crystal; symmetry; system; theory; mean atomic volume [Å^3/atom]; expt.
MgSnGe2N4; Cm; at 10 GPa; PET-MAD-S 1.6 (machine-learned potential); 12; -
alpha-InCuSe₂; -; +2% biaxial strain in the (001) plane; GGA-PBE; 26; unstrained InCuSe2 (I-42d): volume = 24.24 Å³/atom (diffraction)
CoGe2; Cmce; -; GGA-PBEsol; 14; -
orthorhombic SiC; No. 38; +3% biaxial strain in the (001) plane; Tersoff (force field); 11; unstrained SiC (24-layer polytype, R3m): volume = 10.37 Å³/atom (diffraction)
KLaMg2O4; P4/mmm; -; PET-OMat-S (machine-learned potential); 15; -
monoclinic WK₂O₄; No. 12; +1.6% biaxial strain in the (001) plane; PET-OMAD-S (machine-learned potential); 19; unstrained WK2O4 (C2/m): volume = 18.36 Å³/atom (diffraction)
rhombohedral Ga₇P₆As; No. 160; -; LDA; 20; -
hexagonal AlGaNSb; No. 187; -; PET-OMAD-S (machine-learned potential); 20; -